Formula	Space group	Case	lab value	Method	Remark	Result
cubic perovskite SrSiO$_{3}$	-	-	SrSiO3 (hexagonal SrSiO3): density = 3.65 g/cm³ (single crystal)	DFT-r2SCAN	-	lattice constant a 3.658 Å; density 5.555 g/cm³; mean distance to the nearest neighbour 1.980 Å; shortest distance from Sr to its first shell of neighbours 2.586 Å; longest distance from Sr to its first shell of neighbours 2.586 Å
InAl$_{4}$P$_{4}$As	R3m	-1% uniaxial deformation along [1$\bar{1}$00]	-	DFT-r2SCAN	-	lattice constant a 3.934 Å; lattice constant c 48.66 Å; density 3.200 g/cm³; mean distance to the nearest neighbour 2.391 Å; shortest distance from In to its first shell of neighbours 2.485 Å; longest distance from In to its first shell of neighbours 2.553 Å
Ba$_{2}$ZnAsSb	P2$_{1}$/m	-	-	DFT-HSE06	-	lattice constant a 7.942 Å; lattice constant b 4.638 Å; lattice constant c 10.05 Å; density 5.025 g/cm³; mean distance to the nearest neighbour 2.765 Å; β of the conventional cell 106.7 °
GaAl2PAs2	P3m1	+2.4% biaxial strain in the (0001) plane	-	DFT-r2SCAN	-	lattice constant a 4.059 Å; lattice constant c 9.596 Å; density 3.693 g/cm³; mean distance to the nearest neighbour 2.429 Å; shortest distance from P to its first shell of neighbours 2.376 Å; longest distance from P to its first shell of neighbours 2.447 Å
Ta$_{3}$W$_{2}$Mo intermetallic	P4/mmm	-	-	DFT-r2SCAN	-	lattice constant a 3.224 Å; lattice constant c 9.659 Å; density 16.64 g/cm³; mean distance to the nearest neighbour 2.788 Å
Pt$_{4}$Zn$_{3}$Al intermetallic	I4/mmm	-	-	DFT-r2SCAN	-	lattice constant a 4.026 Å; lattice constant c 13.99 Å; density 14.69 g/cm³; mean distance to the nearest neighbour 2.650 Å
CaScTiPt2	I-4m2	-	-	DFT-r2SCAN	-	lattice constant a 4.406 Å; lattice constant c 10.92 Å; density 8.194 g/cm³; mean distance to the nearest neighbour 2.772 Å
Bi4O7	P-1	+1.5% biaxial strain in the (100) plane	Bi4O7 (P-1): a = 6.725, b = 6.995, c = 7.796 Å (295 K, synchrotron and neutron powder diffraction, on the paper's own axes)	DFT-r2SCAN	-	lattice constant a 6.725 Å; lattice constant b 7.113 Å; lattice constant c 7.935 Å; density 8.967 g/cm³; mean distance to the nearest neighbour 2.128 Å; shortest distance from Bi to its first shell of neighbours 2.058 Å
4H-SiC	P63mc	started as P63mc	a = 3.08 Å (4H, may contain about 1 at% Al, X-ray diffraction), density = 3.2 g/cm³ (4H)	DFT-r2SCAN	-	lattice constant a 3.077 Å; lattice constant c 10.07 Å; density 3.225 g/cm³; mean distance to the nearest neighbour 1.884 Å; shortest distance from Si to another atom 1.883 Å
calcium tantalum oxide (Ca$_{2}$Ta$_{2}$O$_{7}$)	Fd$\bar{3}$m	-3% uniaxial deformation along [111]	unstrained Ca2Ta2O7 (pyrochlore, Fd-3m): a = 10.42 Å	DFT-r2SCAN	-	lattice constant a 10.38 Å; density 6.595 g/cm³; mean distance to the nearest neighbour 2.035 Å; shortest distance from O to its first shell of neighbours 1.944 Å; longest distance from O to its first shell of neighbours 2.255 Å; mean transverse strain 0.668 %
zirconium niobium aluminum carbide (ZrNbAlC)	P6$_{3}$mc	-	-	DFT-r2SCAN	-	lattice constant a 3.194 Å; lattice constant c 14.32 Å; density 5.855 g/cm³; mean distance to the nearest neighbour 2.393 Å; shortest distance from Al to another atom 2.893 Å
Mg$_{2}$LaZn$_{2}$ intermetallic	I4/mmm	(110) biaxial strain, ε = -1%	-	DFT-r2SCAN	-	lattice constant a 4.366 Å; lattice constant c 11.90 Å; density 4.659 g/cm³; mean distance to the nearest neighbour 2.768 Å; shortest distance from Mg to its first shell of neighbours 2.789 Å; longest distance from Mg to its first shell of neighbours 3.115 Å
Ba2MgCdZn2Se6	C2/m	-0.8% biaxial strain in the (010) plane	-	DFT-r2SCAN	-	lattice constant a 13.94 Å; lattice constant b 4.173 Å; lattice constant c 10.61 Å; density 5.471 g/cm³; mean distance to the nearest neighbour 2.650 Å; shortest distance from Zn to its first shell of neighbours 2.429 Å
RbC$_{2}$N$_{2}$Br	C2/m	(001) biaxial strain, ε = -0.75%	-	DFT-PBEsol	-	lattice constant a 7.844 Å; lattice constant b 4.597 Å; lattice constant c 9.592 Å; density 2.134 g/cm³; mean distance to the nearest neighbour 1.629 Å; shortest distance from Br to its first shell of neighbours 2.097 Å
HfAuCu$_{4}$ intermetallic	F$\bar{4}$3m	under an applied pressure of 8 GPa	-	DFT-r2SCAN	-	lattice constant a 6.793 Å; density 13.34 g/cm³; mean distance to the nearest neighbour 2.537 Å; shortest distance from Hf to its first shell of neighbours 2.817 Å; longest distance from Hf to its first shell of neighbours 2.942 Å; change in volume -4.098 %
ordered Ge$_{0.375}$Si$_{0.625}$	P$\bar{4}$3m	-	-	DFT-r2SCAN	-	lattice constant a 5.518 Å; density 3.542 g/cm³; mean distance to the nearest neighbour 2.377 Å
lithium thallium gallium selenide (Li$_{2}$TlGaSe$_{4}$)	I$\bar{4}$	-	-	DFT-r2SCAN	-	lattice constant a 5.943 Å; lattice constant c 11.47 Å; density 4.950 g/cm³; mean distance to the nearest neighbour 2.480 Å
hexagonal InFeO$_{3}$	-	under an applied pressure of 9 GPa	InFeO3 (P63/mmc) at ambient pressure: a = 3.326, c = 12.191 Å (298 K, synchrotron X-ray powder diffraction)	DFT-r2SCAN	not the ground state	lattice constant a 3.311 Å; lattice constant c 11.97 Å; density 6.389 g/cm³; mean distance to the nearest neighbour 1.986 Å; shortest distance from Fe to its first shell of neighbours 1.912 Å; longest distance from Fe to its first shell of neighbours 1.970 Å
RuPt$_{2}$Al$_{4}$ intermetallic	R$\bar{3}$m	-2% uniaxial deformation along [0001]	-	DFT-r2SCAN	-	lattice constant a 4.235 Å; lattice constant c 20.18 Å; density 9.519 g/cm³; mean distance to the nearest neighbour 2.517 Å; shortest distance from Ru to its first shell of neighbours 2.577 Å; longest distance from Ru to its first shell of neighbours 2.961 Å
Sn$_{3}$GeS$_{2}$Se$_{6}$	P3m1	-	-	r2SCAN+D3(BJ)	-	lattice constant a 3.728 Å; lattice constant c 24.53 Å; density 5.435 g/cm³; mean distance to the nearest neighbour 2.632 Å; shortest distance from Ge to its first shell of neighbours 2.598 Å; longest distance from Ge to its first shell of neighbours 2.600 Å
BaAu2InS4	I222	-	-	DFT-r2SCAN	-	lattice constant a 6.779 Å; lattice constant b 7.156 Å; lattice constant c 8.181 Å; density 6.479 g/cm³; mean distance to the nearest neighbour 2.492 Å
Pt$_{2}$Ni$_{2}$CuRu$_{3}$ intermetallic	Fmmm	-	-	DFT-PBEsol	-	lattice constant a 7.300 Å; lattice constant b 7.380 Å; lattice constant c 7.659 Å; density 14.07 g/cm³; mean distance to the nearest neighbour 2.595 Å; shortest distance from Ru to its first shell of neighbours 2.595 Å
SrCa3S4	Cmmm	-	-	DFT-r2SCAN	-	lattice constant a 8.197 Å; lattice constant b 11.59 Å; lattice constant c 4.097 Å; density 2.868 g/cm³; mean distance to the nearest neighbour 2.872 Å
gallium aluminum phosphide (GaAl$_{2}$P$_{3}$)	P3m1	(0001) biaxial strain, ε = -1.2%	-	DFT-r2SCAN	-	lattice constant a 3.818 Å; lattice constant c 9.520 Å; density 2.992 g/cm³; mean distance to the nearest neighbour 2.348 Å; shortest distance from Al to its first shell of neighbours 2.347 Å; longest distance from Al to its first shell of neighbours 2.369 Å
Rb$_{2}$Li$_{2}$Cd$_{2}$Se$_{3}$S	C2	-	-	DFT-r2SCAN	-	lattice constant a 6.090 Å; lattice constant b 14.28 Å; lattice constant c 6.091 Å; density 4.256 g/cm³; mean distance to the nearest neighbour 2.797 Å; β of the conventional cell 90.20 °
Zn6SeTe5	Pmm2	-	-	DFT-r2SCAN	-	lattice constant a 4.275 Å; lattice constant b 12.83 Å; lattice constant c 6.025 Å; density 5.573 g/cm³; mean distance to the nearest neighbour 2.584 Å
Sr$_{3}$SeTe$_{2}$	Immm	-	-	DFT-r2SCAN	-	lattice constant a 4.626 Å; lattice constant b 6.584 Å; lattice constant c 13.94 Å; density 4.668 g/cm³; mean distance to the nearest neighbour 3.236 Å; mean distance from Sr to its 6 nearest neighbours 3.285 Å
ordered Cd$_{0.5}$Zn$_{0.5}$Te	Pmm2	-	-	DFT-HSE06	-	lattice constant a 4.478 Å; lattice constant b 4.478 Å; lattice constant c 19.19 Å; density 5.604 g/cm³; mean distance to the nearest neighbour 2.729 Å; shortest distance from Te to its first shell of neighbours 2.682 Å
hafnium tin oxide (Hf$_{3}$SnO$_{8}$)	I$\bar{4}$2m	-	-	DFT-r2SCAN	-	lattice constant a 5.066 Å; lattice constant c 10.49 Å; density 9.651 g/cm³; mean distance to the nearest neighbour 2.029 Å; shortest distance from Hf to its first shell of neighbours 2.056 Å
wolframite-type NiMoO$_{4}$	P2/c	(001) biaxial strain, ε = -2%	-	DFT-HSE06	not the ground state	lattice constant a 4.511 Å; lattice constant b 5.575 Å; lattice constant c 4.923 Å; density 5.864 g/cm³; mean distance to the nearest neighbour 1.844 Å; shortest distance from Mo to its first shell of neighbours 1.765 Å
ordered Sr$_{0.2}$Ca$_{0.8}$O	C2/m	(001) biaxial strain, ε = -1.6%	-	DFT-r2SCAN	-	lattice constant a 11.24 Å; lattice constant b 3.385 Å; lattice constant c 8.489 Å; density 3.852 g/cm³; mean distance to the nearest neighbour 2.367 Å; shortest distance from Ca to its first shell of neighbours 2.337 Å
TiSnS$_{3}$Se	Pm	-	-	r2SCAN+D3(BJ)	-	lattice constant a 5.879 Å; lattice constant b 3.569 Å; lattice constant c 6.327 Å; density 4.275 g/cm³; mean distance to the nearest neighbour 2.494 Å; β of the conventional cell 91.17 °